Simulation summary

Compound & Space group & System & Theory & Remark & Computed E$_g$ [eV] & expt. \\
\hline
SnSi3O8 & Immm & - & LAK & - & 4.72 & - \\
Co$_2$GeS$_2$Se & #4 & +2.4% equibiaxial strain in (010), other strain components zero & DFT (LDA) & doubtful: the gap is so narrow that the bands may be crossed or inverted & 0.04 & - \\
Ti$_2$GaB (titanium gallium boride) & #194 & - & DFT-PBE & - & 0.00 & - \\
PbGe$_2$C$_3$ & #156 & using the PbSi$_2$C$_3$ cell parameters & DFT-PBEsol & - & 0.74 & - \\
β-Hg$_2$MoO$_4$ & - & +1.6% axial strain in the [001] direction & HSE06@PBE & doubtful: the k-points may have missed a band edge, or a crossing of bands & 2.92 & - \\
Al$_2$ZrO$_5$ (aluminum zirconium oxide) & #63 & - & PBE0@PBE & - & 7.50 & - \\
PbGeMo2Te6 & R3 & - & rev-vdW-DF2 & - & 0.00 & - \\
ZrNbCSi & R3m & - & AM05 & - & 0.00 & - \\
tetragonal BaTiO3 & P4mm & at 7.5 GPa & GW (G₀W₀@PBE) & - & 3.26 & BaTiO3 (tetragonal, P4mm) at ambient pressure: band gap 3.2 eV (approximate) \\
SnO$_2$ (tin oxide) & #137 & - & GW (G₀W₀@PBE) & - & 1.80 & SnO2 (rutile, P42/mnm): band gap 3.5 eV \\
InBN$_2$ & #156 & - & HSE06@PBE & - & 1.92 & - \\
RbCu$_3$S$_2$ (rubidium copper sulfide) & #12 & - & DFT-PBE & - & 0.54 & - \\
Mo$_2$S$_3$Se & #156 & -3% axial strain in the [0001] direction & vdW-DF-cx & - & 0.56 & Mo2S3Se (alloy, P63/mmc): optical gap 1.79 eV (1 layer, photoluminescence) \\
Zn$_5$S$_3$Se$_2$ & #160 & shear strain of +4.5% between the [11-20] and [1-100] directions & PBE0 & - & 3.19 & - \\
Ca3PI3 & Pm-3m & - & rSCAN & - & 1.78 & - \\
Co3Ni3Cd2C2 & P4mm & - & DFT-PBEsol & - & 0.00 & - \\
Ag$_2$TaNbO$_6$ (silver tantalum niobium oxide) & #5 & - & HSE06@PBE & - & 3.04 & - \\
MgBeZn$_2$S$_4$ (magnesium beryllium zinc sulfide) & #160 & -2.4% axial strain in the [1-100] direction & DFT-r2SCAN & - & 3.18 & - \\
PbSnTe2 & Pmm2 & - & DFT-r2SCAN & - & 0.38 & - \\
tetragonal GeS2 & I-42d & - & DFT (LDA) & - & 2.06 & GeS2 (amorphous): optical gap 3.07 eV \\
SnPt$_2$S$_6$ (tin platinum sulfide) & #162 & -1% (0001) biaxial strain & GW (G₀W₀@PBE) & - & 1.78 & - \\
AgI & F-43m & -1.5% biaxial strain in the (001) plane & PBE+SOC & - & 1.09 & unstrained AgI (zincblende, F-43m): band gap 2.8 eV \\
Y2Sc3InN6 & P3m1 & - & B3LYP & - & 1.85 & - \\
pyrochlore Cd$_2$Ta$_2$O$_7$ & - & +1.5% (110) biaxial strain & DFT-PBE & - & 2.03 & unstrained Cd2Ta2O7 (Fd-3m): band gap 3.35 eV \\
SnSSe & - & 2D form & RPBE+D3+SOC & - & 0.91 & - \\
Ruddlesden–Popper Ba$_3$Sn$_2$O$_7$ & - & - & DFT-HSE06 & - & 3.16 & - \\
Ti$_4$S$_7$Se & #6 & using the Sn$_4$S$_7$Se cell parameters & HSEsol & - & 1.24 & - \\
SnGe$_3$Si$_8$ & #156 & +1.2% (0001) biaxial strain & DFT-PBEsol & - & 0.00 & - \\
intermetallic TaRu$_2$Al & #123 & shear strain of +5.4% between the [100] and [001] directions & DFT-PBEsol & - & 0.00 & - \\
CdS (cadmium sulfide) & #154 & - & rev-vdW-DF2 & doubtful & 0.88 & CdS (P63mc): band gap 2.42 eV (bulk) \\
BaSrNI & #160 & - & DFT-PBEsol & - & 1.49 & - \\
GeTaCSn & #156 & at 2 GPa & DFT-PBEsol & - & 0.00 & - \\